Crystal  Symmetry  System  Theory  Remark  Result  measured
SrCaHf2O6  Pmc21  -  r2SCAN+rVV10  -  theoretical bandgap 4.9 eV  -
Ta$_{4}$Ni$_{4}$In$_{3}$Ga  No. 215  -  PBEsol  -  average volume per atom 17 Å³/atom  -
ZnH(OH)  No. 156  -  r2SCAN+rVV10  -  E$_{form}$ -0.7 eV/atom  -
LiSr4BiTe3  Pmmn  -  r2SCAN+rVV10  -  density ρ 5.04 g/cm3; signed distance to the hull of all other phases (positive above) 40 meV atom⁻¹; cohesion energy 3.80 eV/atom  -
SrCaSi  Pnma  -  r²SCAN  -  total magnetic moment per atom 0.0 μB/atom  -
LuGeSe3  P21/c  neutral Se vacancy, Se-rich  HSE06+D3  -  defect formation enthalpy ΔH$_{f}$ 1.6 eV  -
Na$_{4}$Li$_{3}$Ag$_{2}$Mg$_{3}$Te$_{8}$  No. 156  (10$\bar{1}$0)-oriented surface  r²SCAN  -  surface energy σ 0.4 J/m2  -
Mo$_{2}$CS$_{2}$  No. 63  -  r²SCAN  -  density ρ 4.55 g/cm3; signed distance to the hull of all other phases (positive above) 486 meV atom⁻¹; cohesion energy 5.11 eV/atom; DOS at E$_{F}$ 0.36 per eV per atom  -
TlAsS3  Immm  -  r2SCAN+rVV10  -  average volume per atom 25 Å³/atom  -
WO3  P21/c  -  r2SCAN+U  -  shear modulus 46 GPa; E-modulus 120 GPa  -
Na2AgAs  Cmcm  -  HSE06 with spin-orbit coupling  -  E$_{g}$,dir − E$_{g}$ (HSE06+SOC) 0.01 eV; SOC-induced band gap narrowing (HSE06) 0.02 eV  -
Sr2CaSn2O7  Cmc21  -  r2SCAN+rVV10  -  shear modulus 67 GPa; E-modulus 173 GPa  -
Ca$_{3}$N$_{4}$  No. 2  interstitial He  r²SCAN  in a cell of 28 atoms  single-atom helium binding energy in the host -0.27 eV; ΔV$_{rel}$(He_i) 0.9 Å3  -
melilite-type Sr$_{2}$MgSi$_{2}$O$_{7}$  -  -  r²SCAN  -  total magnetic moment per atom 0.0 μB/atom  -
LuCuTeSe  No. 156  -  r²SCAN  -  theoretical minimum direct band gap 2.02 eV  -
Lu$_{2}$Mn$_{3}$O$_{7}$  No. 58  (100)-oriented surface, on: cation  r²SCAN  -  NH$_{3}$ adsorption energy (ΔE$_{ads}$) at a cationic metal or metalloid center -1.09 eV  -
V$_{2}$O$_{5}$  No. 62  -  r2SCAN+U+rVV10  -  theoretical bandgap 1.8 eV  V2O5 (orthorhombic Pmmn): optical gap = 2.08 eV (powder, 300 K, UV-vis diffuse reflectance)
Y2V2Si3O12  C2/c  -  r2SCAN+U+rVV10  -  E$_{form}$ -3.1 eV/atom  -
InAlTiGeO$_{6}$  No. 5  -  r²SCAN  -  shear modulus 16 GPa; E-modulus 37 GPa  -
D022 TaPt$_{3}$  No. 139  (001)-oriented surface  r²SCAN  -  surface energy σ 2.1 J/m2  -
Pa$_{3}$AsN$_{4}$  No. 166  temperature: 1600  PET-MAD corrected by r2SCAN  -  CTE anisotropy Δα (max − min over a, b and c) between 300 K and 1600 K, from MD using a DFT-corrected force field 0.8 10⁻⁶/K  -
Zn$_{5}$O$_{4}$F$_{2}$  No. 58  -  r²SCAN  -  theoretical bandgap 1.6 eV  -
Na$_{3}$CrO$_{4}$  No. 31  (120)-oriented surface  r²SCAN  -  surface energy σ 0.4 J/m2  -
ThCr2Si2-type LaNi$_{2}$As$_{2}$  -  -  r²SCAN  -  average volume per atom 17 Å³/atom  -